{"compound": "CoNi2", "system": "(0001) film, about 12 Å thick ({111} on the underlying cubic axes), with Pt for the outermost Ni", "method": "optB88-vdW", "calculated band gap [eV]": 0.00}
{"compound": "GaAl5PN5", "space_group": "Cm", "method": "HSE06@PBE", "calculated band gap [eV]": 2.62}
{"compound": "hexagonal gallium(III) phosphide", "method": "DFT-r2SCAN", "calculated band gap [eV]": 1.74, "experimental value": "GaP (P63mc): band gap = 2.19 eV (nanostructure, film, 10 K, photoluminescence excitation)"}
{"compound": "β-AlGaO3 (001) surface", "system": "16.7-Å-thick slab", "method": "DFT-PBE", "calculated band gap [eV]": 1.93, "experimental value": "AlGaO3 (alloy, R-3c): band gap = 6.45 eV (film, XPS energy-loss onset)"}